DFT results

Ni₂AgAl₅ intermetallic [#44] was studied in DFT (r2SCAN), where its theoretical bandgap energy equals 0.0 eV.

Within PBEsol+DMFT, iron silicide (Fe₂Si) [#164] ([0001] axis strained uniaxially by +0.8%) is found to have a theoretical bandgap energy of 0.0 eV.

Within GW (G0W0@r²SCAN), GeRu₂Si [#4] (remark: doubtful) is found to have a theoretical bandgap energy of 0.4 eV. Experimentally, RuSi0.5Ge0.5 (alloy, P213) has a band gap of 0.2 eV (electrical transport).

Within hybrid DFT (HSE06), strontium silver fluoride (SrAg₂F₈) [#97] is found to have a theoretical bandgap energy of 3.8 eV.

Within hybrid DFT (HSE06), S₂SnTe₂Zr [#164] is found to have a theoretical bandgap energy of 0.0 eV.

Within evGW0@PBEsol, Ga7AlTeSe7 [P3m1] is found to have a theoretical bandgap energy of 1.6 eV.

C₈H₂₈F₆N₂O₄V₂ [#2] was studied in DD-r²SCANH, where its theoretical bandgap energy equals 8.4 eV.

Within DFT-PBEsol, IS₄Ti₂Y [#123] is found to have a theoretical bandgap energy of 0.0 eV.

hafnium titanium arsenide (HfTiAs) [#189] was studied in DFT-PBEsol, where its theoretical bandgap energy equals 0.0 eV.

F₄Ge [#15] was studied in DFT (r2SCAN), where its theoretical bandgap energy equals 6.5 eV.

cesium palladium sulfide (Cs₂PdS₂) [#71] was studied in DFT (r2SCAN), where its theoretical bandgap energy equals 1.3 eV.

Mg₃Se₂Te₂Zn [#25] was studied in WC, where its theoretical bandgap energy equals 1.5 eV.

TiAgAl₃ intermetallic [#156] was studied in hybrid DFT (HSE06), where its theoretical bandgap energy equals 0.0 eV.

magnesium zinc selenide (MgZn₃Se₄) [#8] (Cm-type order, 46% pairs of dissimilar atoms) was studied in HSEsol, where its theoretical bandgap energy equals 2.5 eV.

sodium thorium arsenide (Na₂ThAs₂) [#164] was studied in hybrid DFT (HSE06), where its theoretical bandgap energy equals 1.8 eV.

Within DFT (r2SCAN), lead tin magnesium selenide (PbSnMgSe₃) [#107] is found to have a theoretical bandgap energy of 0.7 eV.